Simulation summary

CuCdSi3As5 (P1) was studied in HSE06 hybrid DFT, where its calculated minimum direct band gap equals 1.34 eV. monoclinic Br2HfI (C2/m) was studied in HSEsol, where its calculated minimum direct band gap equals 1.33 eV, its ρ equals 5.86 g/cm^3 and its decomposition energy ΔEd (compound minus competing phases) equals 28 meV per atom. Within HSE06 hybrid DFT, Er2Si2O7 (C2/m) (remark: 4f levels left out) is found to have a calculated minimum direct band gap of 6.70 eV. KAg3F4 (Pm-3m) was studied in HSE06 hybrid DFT, where its calculated minimum direct band gap equals 3.34 eV. In the lab, Li2CO3 (C2/c) shows an optical gap of 7.5 eV (roughly, between 7.1 and 7.6 eV by the onset's assumed shape, at 295 K, by reflection electron energy loss spectroscopy). Within HSE06 hybrid DFT, orthorhombic lithium carbonate (Cmc21) is found to have a calculated minimum direct band gap of 7.44 eV. Within r2SCANh, Ca2(SO3)(SO4) (P-1) is found to have a calculated minimum direct band gap of 6.54 eV, a ρ of 3.07 g/cm^3 and a decomposition energy ΔEd (compound minus competing phases) of 59 meV per atom. Within HSE06 hybrid DFT, cubic cesium tungstate (Fd-3m) is found to have a calculated minimum direct band gap of 5.36 eV. Within DFT (PBE), cubic Cs2NaLaF6 (cesium sodium lanthanum fluoride) (Fm-3m) is found to have a calculated minimum direct band gap of 6.67 eV. Within HSE06 hybrid DFT, rhombohedral thulium hydroxide (R3c) (remark: 4f levels left out) is found to have a calculated minimum direct band gap of 6.21 eV. LiAl(PO4)F (P-1) was studied in HSE06 hybrid DFT, where its calculated minimum direct band gap equals 8.21 eV. monoclinic Lu3AlO6 (lutetium aluminum oxide) (P21/c) was studied in HSE06 hybrid DFT, where its calculated minimum direct band gap equals 6.59 eV, its ρ equals 9.32 g/cm^3 and its decomposition energy ΔEd (compound minus competing phases) equals 108 meV per atom. CsCr2F6 (C2/m) was studied in r2SCAN+U, where its calculated minimum direct band gap equals 0.64 eV. Within HSE06 hybrid DFT, tetragonal Ba2F2Fe2OSe2 (I4/mmm) is found to have a calculated minimum direct band gap of 3.05 eV. Within HSE06 hybrid DFT, cubic Hg3F2 (mercury fluoride) (Pa-3) is found to have a calculated minimum direct band gap of 2.72 eV. tetragonal Tl2VF6 (thallium vanadium fluoride) (I4/mmm) was studied in r2SCAN+U, where its calculated minimum direct band gap equals 1.44 eV. Within r2SCAN+U+rVV10, orthorhombic vanadium(II) fluoride (Pbca) is found to have a calculated minimum direct band gap of 2.60 eV. rhombohedral cobalt(III) oxide (R-3c) was studied in r2SCAN+U+rVV10, where its calculated minimum direct band gap equals 2.44 eV. Within HSE06 hybrid DFT, rhombohedral ScSiTe3 (R-3) is found to have a calculated minimum direct band gap of 1.76 eV. LiBC2O6 (C2221) was studied in HSE06 hybrid DFT, where its calculated minimum direct band gap equals 8.06 eV. tetragonal RbCuZnTe2 (rubidium copper zinc telluride) (I-4m2) was studied in HSEsol, where its calculated minimum direct band gap equals 1.82 eV, its ρ equals 5.64 g/cm^3 and its decomposition energy ΔEd (compound minus competing phases) equals 1 meV per atom. Within HSE06 hybrid DFT, tetragonal lutetium oxyiodide (P4/nmm) is found to have a calculated minimum direct band gap of 4.57 eV. tetragonal CsMn2Be2As3 (cesium manganese beryllium arsenide) (P4mm) was studied in r2SCAN meta-GGA, where its calculated minimum direct band gap equals 0.41 eV. Experimentally, Na2S4SnZn (I-4) has a band gap of 3.1 eV (tetragonal). Within HSEsol, kesterite Na2S4SnZn is found to have a calculated minimum direct band gap of 3.13 eV, a calculated Eg (with SOC) of 3.13 eV, a ρ of 3.08 g/cm^3 and a decomposition energy ΔEd (compound minus competing phases) of 29 meV per atom. In experiments on Tl3PS4 (Pnma), the band gap is 2.0 eV (from S K emission and absorption edges, error 0.2 eV, X-ray emission and absorption). Within HSE06 hybrid DFT, cubic thallium tetrathiophosphate (I-43m) is found to have a calculated minimum direct band gap of 2.44 eV. MoRe2Te4 (P-1) was studied in DFT (PBE), where its calculated minimum direct band gap equals 0.78 eV. CaCd2As2 (P-3m1) was studied in HSE06 hybrid DFT, where its calculated minimum direct band gap equals 1.02 eV. monoclinic cadmium metaborate (C2/c) was studied in HSE06 hybrid DFT, where its calculated minimum direct band gap equals 5.52 eV and its ρ equals 4.34 g/cm^3. Measurements on BBaBiS4 (C2/m) find a band gap of 2.34 eV (experimental value quoted from Geng et al.). Within r2SCAN meta-GGA, monoclinic BBaBiS4 (C2/m) is found to have a calculated minimum direct band gap of 2.46 eV. RaCa2Bi2 (Pnma) was studied in HSE06 hybrid DFT, where its calculated minimum direct band gap equals 0.14 eV. Rb3Ca2Br6F (I4/mmm) was studied in HSE06 hybrid DFT, where its calculated minimum direct band gap equals 5.53 eV. tetragonal Ba2HgCdTe4 (barium mercury cadmium telluride) (I-42m) was studied in HSE06 hybrid DFT, where its calculated minimum direct band gap equals 1.78 eV, its ρ equals 6.79 g/cm^3 and its decomposition energy ΔEd (compound minus competing phases) equals 68 meV per atom. monoclinic Li2MgTiO4 (lithium magnesium titanium oxide) (P2/c) was studied in HSE06 hybrid DFT, where its calculated minimum direct band gap equals 4.99 eV.